Computed values

When TaNbO5 (Pmn21) is calculated with PBE, the lattice constant a is 3.860 Å, the lattice constant b is 3.948 Å, the lattice constant c is 13.06 Å, the density is 5.903 g/cm³ and the mean distance to the nearest neighbour is 1.887 Å.
We ran PBE on LiBiHf2O6 (P4/mmm, #123) and found that its electron effective mass is 0.45 electron masses.
When Si3C (P3m1, #156) (+2.4% biaxial strain in (0001), no Poisson relaxation) is calculated with LDA, the calculated band gap is 0.00 eV.
We ran LDA on GeBi2Sb2Te7 (P3m1, #156) and found that its calculated band gap is 0.20 eV.
We ran PBEsol on Hf3Nb2N5 (R-3m, #166) (at p = 3 GPa) and found that its density of states within about 0.2 eV of the Fermi level is 0.343 states/eV per atom.
When HfSiCSn (R3m, #160) is calculated with rVV10, the lowest optical phonon at the zone centre (negative if imaginary) is 23.09 cm⁻¹.
We ran LDA on MnCoPt (I4mm, #107) and found that its magnetic moment is 0.00 μB per atom.
We ran PBE on ZrTi3Si4 (Pm, #6) (at p = 2 GPa) and found that its density of states within about 0.2 eV of the Fermi level is 0.287 states/eV per atom.
When LiBO2 (I-42d) (-1.5% uniaxial strain along [001], other dimensions held) is calculated with PBEsol, the mean electronic relative permittivity is 2.974, the long-wavelength refractive index (mean over directions) is 1.724 and the birefringence (extraordinary less ordinary index) is 0.017.
We ran PBE on LiHNb2O6 (R3) and found that its formation energy is -2.16 eV per atom.
We ran MACE-MPA-0 (machine-learned potential) on BaAl2PbO6 (P4/mmm, #123) and found that its volume is 11.8 Å³ per atom.
We ran LDA on Sr2IrO4 (I4/mmm, #139) (remark: doubtful: it includes the strain energy of another functional's geometry) and found that its formation energy is -2.28 eV per atom.
When TlPbI3 (Pm-3m, #221) is calculated with PET-OMAD-S (machine-learned potential), the volume is 47.0 Å³ per atom. When TlPbI3 (Cmcm) is measured, the volume is 40.81 Å³/atom (diffraction).
When a sheet of In2SeS is calculated with PBE+D3(BJ), the calculated band gap is 1.57 eV.
When MoReTe4 (P-6m2) (at 6 GPa) is calculated with rev-vdW-DF2, the lattice constant a is 3.453 Å, the lattice constant c is 13.21 Å, the density is 9.651 g/cm³, the mean distance to the nearest neighbour is 2.703 Å, the shortest distance from Mo to its first shell of neighbours is 2.709 Å and the longest distance from Mo to its first shell of neighbours is 2.709 Å.
We ran PBE+D3(BJ) on In3Ga3AlP7 (R3m, #160) and found that its hole mass (harmonic mean over directions) is 0.183 m_e.
We ran rVV10 on Sn2Ge2SSe3 (Pm, #6) ((001) plane strained biaxially by +1.5%) and found that its hole mass (harmonic mean over directions) is 0.674 m_e, its energy relative to the unstrained cell is 2.704 meV/atom and its mean in-plane stress, positive in tension is 1.054 GPa.
When Ga2S3 (P-3m1, #164) is calculated with PBE+D3(BJ), the bulk modulus is 46 GPa. When Ga2S3 (Cc) is measured, the bulk modulus is 47 GPa (powder, high-pressure X-ray diffraction).
When wurtzite GaP is calculated with PBEsol, the calculated smallest direct gap is 1.291 eV. As measured, GaP (P63mc) has a band gap of 2.19 eV (nanostructure, film, 10 K, photoluminescence excitation).
When AlB5N6 (P-62m, #189) (uniaxially strained by -3% along [1-100]) is calculated with PET-OMat-S+D3(BJ) (machine-learned potential), the energy relative to the unstrained cell is 18.23 meV/atom and the uniaxial stress, positive in tension is -21.06 GPa.
When Ge3Si3N8 (R3, #146) ((0001) plane strained biaxially by -1.2%) is calculated with HSE06@PBE, the calculated smallest direct gap is 4.714 eV.
We ran r²SCAN on AlBN2 (P-6m2, #187) and found that its calculated smallest direct gap is 3.630 eV.
We ran PBE on SiMo4Ge7 (Pm, #6) and found that its density of states within about 0.4 eV of the Fermi level is 0.149 states/eV per atom.
We ran PBE on cubic WO3 (uniaxially strained by -1.2% along [111]) and found that its calculated band gap is 0.59 eV. As measured, WO3 (P21/c) has a band gap of 2.8 eV (n-type).